Simulation summary

| crystal | symmetry | case | functional | remark | V/N [Å3/atom] | observed |
|---|---|---|---|---|---|---|
| SnC | P63mc | - | r2SCAN | - | 16.1 | - |
| CuAu-I-type PtMn | - | - | SevenNet-l3i5 (machine-learned potential) | doubtful: it relaxed to a cell whose proportions differ from the given one's by over 8% | 15.2 | volume 14.66 Å³/atom (diffraction) |
| ScIn2GaO6 | No. 187 | - | PBE | - | 12.6 | - |
| Zr3NiSi4 | Pm | at 7.5 GPa | optB88-vdW | - | 16.1 | - |